Simulation summary

According to DFT (PBEsol), ZrWN2 (R-3m) (at 10 GPa) has a volume of 10.5 Å^3/atom.
At the DFT (PBEsol) level, LiPbAlBi2 (Pmmm, No. 47) (biaxial ε_∥ = +3.6%, (001) plane) shows a volume of 33.7 Å^3/atom.
According to SevenNet-l3i5 (machine-learned potential), Co6PtNi (P-6m2, No. 187) ([0001] axis strained uniaxially by -0.8%) has a volume of 11.5 Å^3/atom.
At the DFT (PBEsol) level, MnFe2Ni9 (P-3m1) (+1.5% biaxial strain in the (0001) plane) shows a volume of 10.9 Å^3/atom.
At the DFT-LDA level, cubic cadmium difluoride (biaxial ε_∥ = +1.6%, (111) plane) shows a volume of 12.5 Å^3/atom. Experiment gives unstrained CdF2 (Fm-3m) a volume of 13.03 Å³/atom (diffraction).
According to DFT (PBEsol), NaReO4 (I41/a) has a volume of 13.9 Å^3/atom.
According to MACE-MPA-0 (machine-learned potential), CoRhAl2 (Imm2, No. 44) has a volume of 12.6 Å^3/atom.
According to r2SCAN meta-GGA, caesium silver antimony chloride double perovskite (Fm-3m, No. 225) has a volume of 30.6 Å^3/atom. Experiment gives it a volume of 30.32 Å³/atom (213 K, diffraction).
According to PET-OMat-S (machine-learned potential), Fe8Co5Pd3 (Cmm2, No. 35) (biaxial ε_∥ = -3%, (001) plane) has a volume of 12.1 Å^3/atom.
At the DFT (PBE) level, GdVO4 (gadolinium orthovanadate) (I4_1/amd, No. 141) (biaxial ε_∥ = -2%, (001) plane) shows a volume of 13.7 Å^3/atom. Experiment gives unstrained GdVO4 (I41/amd) a volume of 13.63 Å³/atom (diffraction).
According to MACE-MPA-0 (machine-learned potential), BaCaYTaO6 (F-43m, No. 216) has a volume of 15.1 Å^3/atom.
According to PET-MAD-S 1.6 (machine-learned potential), NbTaSi2 (Pmm2) (at 2.5 GPa) has a volume of 15.5 Å^3/atom.